GGA-PBEsol run on Mn₄WVCr₂ [R3̄m] finished: average volume per atom = 11.5 Å^3/atom
GGA-PBEsol run on BiTl [Pm3̄m], at p = 1.5 GPa finished: average volume per atom = 28.5 Å^3/atom
SevenNet-l3i5 (machine-learned potential) run on TaLaBa₂O₆ [R3̄], (0001) biaxial strain, ε = +1% finished: average volume per atom = 16.8 Å^3/atom
PET-OMat-S (machine-learned potential) run on Zn5S4Se [R3m], -0.5% uniaxial strain along [1-100] finished: average volume per atom = 20.8 Å^3/atom
rigid-ion Morse (force field) run on AlScO₃ [C2/m], (001) biaxial strain, ε = -1.5% finished: average volume per atom = 10.2 Å^3/atom [observed: unstrained AlScO3 (Pnma): volume = 9.30 Å³/atom (283 K, diffraction)]
GGA-PBEsol run on Hf [P6/mmm] finished: average volume per atom = 21.5 Å^3/atom [observed: Hf (P63/mmc): volume = 22.38 Å³/atom (diffraction)]
GFN1-xTB (tight binding) run on SiGe [P3m1] finished: average volume per atom = 23.2 Å^3/atom
GGA-PBEsol run on SnMgCSe [R3m], uniaxially strained by -1.6% along [112̄0] finished: average volume per atom = 21.5 Å^3/atom
rigid-ion Morse (force field) run on ilmenite-type SnMnO₃, at p = 9 GPa finished: average volume per atom = 11.5 Å^3/atom [observed: SnMnO3 (R-3) at ambient pressure: volume = 12.02 Å³/atom (diffraction)]
PET-MAD-S 1.6 (machine-learned potential) run on wurtzite MgTe, (112̄0) biaxial strain, ε = -2% finished: average volume per atom = 33.2 Å^3/atom [observed: unstrained MgTe (P63mc): volume = 33.00 Å³/atom (diffraction)]
GGA-PBE run on CaBaSi₄ [P2/m], uniaxially strained by +1% along [010] finished: average volume per atom = 24.0 Å^3/atom
r²SCAN+rVV10 run on ferroelectric orthorhombic ZrO₂, uniaxially strained by +1.6% along [001] finished: average volume per atom = 11.4 Å^3/atom [observed: unstrained ZrO2 (Pca21): volume = 11.28 Å³/atom (diffraction)]
optB88-vdW run on WTe₂ [R3m] finished: average volume per atom = 27.4 Å^3/atom
PBE+D3(BJ) run on GaIn₂NAs₂ [P3m1] finished: average volume per atom = 22.5 Å^3/atom
PET-MAD-S 1.6 (machine-learned potential) run on RbCsCl₂ [R3̄m] finished: average volume per atom = 39.3 Å^3/atom
PET-MAD-S 1.6 (machine-learned potential) run on LuB₆ [Pm3̄m] finished: average volume per atom = 9.5 Å^3/atom
GGA-PBEsol run on Al₂Ga₂InN₅ [R3m], (112̄0) biaxial strain, ε = -0.8% finished: average volume per atom = 11.7 Å^3/atom
r²SCAN+D3(BJ) run on W₃NbS₈ [Imm2] finished: average volume per atom = 18.2 Å^3/atom
GGA-PBE run on TlCr₃B₄ [Pmmm] finished: average volume per atom = 10.1 Å^3/atom
GGA-PBE run on tetragonal SrZrO3 [I4/mcm] finished: average volume per atom = 14.2 Å^3/atom [observed: SrZrO3 (Pnma): volume = 13.79 Å³/atom (diffraction)]
r²SCAN run on LaPb2TaO6 [C2/m] finished: average volume per atom = 15.6 Å^3/atom
GGA-PBEsol run on VNb₂TaO₁₀ [Pm], uniaxially strained by -1% along [010] finished: average volume per atom = 13.3 Å^3/atom
GGA-PBE run on Ni₆PtFe [P4/mmm] finished: average volume per atom = 11.7 Å^3/atom
r²SCAN run on AlSiGeNbO₈ [I4̄m2] finished: average volume per atom = 10.1 Å^3/atom